Calculated properties

* monoclinic aluminum orthoniobate, (001)-oriented surface, 18.5 Å thick film: DFT (r2SCAN) calculated energy gap 3.7 eV
* LaCuSO (No. 160): GW (G₀W₀@r2SCAN) calculated energy gap 3.3 eV; vs experimental value: LaCuSO (1111): band gap = 3.1 eV (p-type)
* La3CSb (No. 194): HISS calculated energy gap 0.0 eV
* Ba2VS4 (No. 139), (100)-oriented surface, 11.5 Å thick film: DFT (PBEsol) calculated energy gap 0.0 eV
* Ni2InSnBi2 (P42/mcm): r2SCAN+rVV10 calculated energy gap 0.0 eV
* Sr3GeO (Pnma): DFT (r2SCAN) calculated energy gap 0.6 eV
* ErSeO3Cl (No. 62), (010)-oriented surface, 6.9 Å thick film: DFT (PBEsol) (remark: doubtful) calculated energy gap 0.6 eV
* scheelite lutetium vanadate: WC calculated energy gap 2.5 eV; vs experimental value: LuVO4 (I41/amd): band gap = 3.79 eV (normal-incidence reflectance maximum)
* OsRuP4 (No. 10), (110)-oriented surface, 7.5 Å thick film: hybrid DFT (HSE06) calculated energy gap 0.0 eV
* SrRhCoSi2 (No. 119), (100)-oriented surface, 8.0 Å thick film: hybrid DFT (HSE06) calculated energy gap 0.0 eV
* 3C-SrIrO3, (100)-oriented surface, 11.2 Å thick film: r2SCAN+SOC calculated energy gap 0.0 eV; vs experimental value: bulk SrIrO3 (Pnma): band gap = 0 eV (a metal, no gap)
* CuIn6Sb2 (No. 189), (10-10)-oriented surface, 13.6 Å thick film: DFT (LDA) calculated energy gap 0.0 eV
* MgAg2GeS4 (I-4), (100) surface, 11.3 Å film: DFT (PBEsol) calculated energy gap 1.2 eV
* V4InC2As (P-6m2), (11-20) surface, 4.5 Å film: hybrid DFT (HSE06) calculated energy gap 0.0 eV
* CaAl4 (No. 139), (100)-oriented surface, 6.4 Å thick film: HISS calculated energy gap 0.0 eV
* Sr3Pd2Ge4 (No. 12), (110)-oriented surface, 7.8 Å thick film: HISS calculated energy gap 0.0 eV